Simulation summary

At the rev-vdW-DF2 level, Hf5Sn3 [P63/mcm] shows a volume of 21.6 Å³ per atom. In experiments on Hf5Sn3 (P63/mcm), the volume is 21.79 Å³/atom (diffraction).
At the SCAN level, tetragonal Nb$_5$Ge$_3$ shows a volume of 16.5 Å³ per atom.
According to r²SCAN+rVV10, NbCuK$_2$S$_4$ [Fddd, no. 70] has a lattice constant a of 5.525 Å, a lattice constant b of 12.969 Å and a lattice constant c of 22.868 Å. In experiments on NbCuK2S4 (Fddd), a = 5.585, b = 13.132, c = 23.126 Å (diffraction, on the paper's own axes).
At the HSE06, corrected for spin-orbit coupling level, SbTeI (antimony telluroiodide) [C2/m, no. 12] shows a theoretical least direct gap of 1.43 eV.
At the r²SCAN+D4 level, Nb$_2$CAs MAX phase shows a lattice constant a of 3.335 Å and a lattice constant c of 11.864 Å. As measured, Nb2CAs (P63/mmc) has a = 3.322, c = 11.911 Å (293 K, powder XRD).
According to r²SCAN+rVV10, SrBi2O6 [P-31m] has a volume of 15.8 Å³ per atom. In the lab, it shows a volume of 15.77 Å³/atom (diffraction).
According to r²SCAN+D4, Tl$_2$TeBr$_6$ [P4/mnc, no. 128] has a lattice constant a of 7.366 Å and a lattice constant c of 11.032 Å. Measurements on it find a = 7.468, c = 10.682 Å (diffraction).
According to RPBE, YAl2 [Fd-3m] has a volume of 20.8 Å³ per atom.
According to PBE, ZrW2O8 [P213] has a theoretical band gap of 3.66 eV. When it is measured, the band gap is 4.0 eV (powder).
At the PBEsol, at 300 K with vibrations, on the crystal relaxed again in that level, gamma′-Ni3Al [Pm-3m] shows a volume of 11.0 Å³ per atom.
According to PBE0, chalcopyrite silver gallium sulfide has an energy of formation of -0.65 eV per atom. Measurements on it find a formation enthalpy of -302.8 kJ/mol (298 K, EMF).
According to PBE, NaNO2 [Imm2] has a volume of 14.1 Å³ per atom. Measurements on it find a volume of 13.83 Å³/atom (diffraction).